Calculated properties

[DFT (PBEsol)] Ba₂Ag₂SnSe₄S (No. 8): enthalpy of formation = -0.98 eV per atom
[MACE-MPA-0 (machine-learned potential)] C₄H₈N₂Te₄ (No. 12) (remark: doubtful: it includes the strain energy of another functional's geometry): enthalpy of formation = 0.05 eV per atom
[r2SCAN meta-GGA] Ba₄TiRuO₈ (barium titanium ruthenium oxide) (No. 65), in the unit cell of Sr₄TiRuO₈: ⟨dNN⟩ = 2.096 angstrom, Ba-site bond length averaged over the 9 nearest neighbours = 2.703 angstrom
[DFT (PBEsol)] ordered LaTiHf₀.₅Zr₀.₅Pt₂ (No. 21): cell volume per atom = 21.5 A^3/atom
[r2SCAN meta-GGA] Ge₇Si₂C₃ (No. 8): enthalpy of formation = 0.43 eV per atom
[DFT (PBEsol)] FeSn₂ (iron distannide) (No. 70), ↑↓↑↓ spin stacking of (010) planes: cell volume per atom = 18.1 A^3/atom; vs expt.: FeSn2 (I4/mcm): volume 18.92 Å³/atom (295 K, diffraction)
[r2SCAN meta-GGA] HfVF₆ (hafnium vanadium fluoride) (No. 139): density = 4.287 g/cm^3, ⟨dNN⟩ = 1.998 angstrom, unit-cell edge length a = 5.731 angstrom, c = 8.102 angstrom, Hf-site bond length averaged over the 6 nearest neighbours = 1.989 angstrom
[r2SCAN meta-GGA] CsTlRuBr₆ (cesium thallium ruthenium bromide) (No. 129): density = 5.255 g/cm^3, ⟨dNN⟩ = 2.750 angstrom, unit-cell edge length a = 7.462 angstrom, c = 10.42 angstrom
[DFT (PBEsol)] Sc₃TiO (scandium titanium oxide) (No. 221) (remark: not the ground state): magnetic moment per atom = 0.39 μB/atom
[HSE06 hybrid DFT] Fe₂P₂O₇ (iron(II) pyrophosphate) (No. 12), -0.5% uniaxial strain parallel to [010]: magnetic moment per atom = 0.73 μB/atom
[HLE17] Au₂Bi₂ZrO₄Se₂ (No. 139): hole effective mass (harmonic mean over directions) = 0.678 m_0
[HSE06 hybrid DFT] ZrCoGe (Pnma), +1% biaxial strain in the (001) plane: cell volume per atom = 15.4 A^3/atom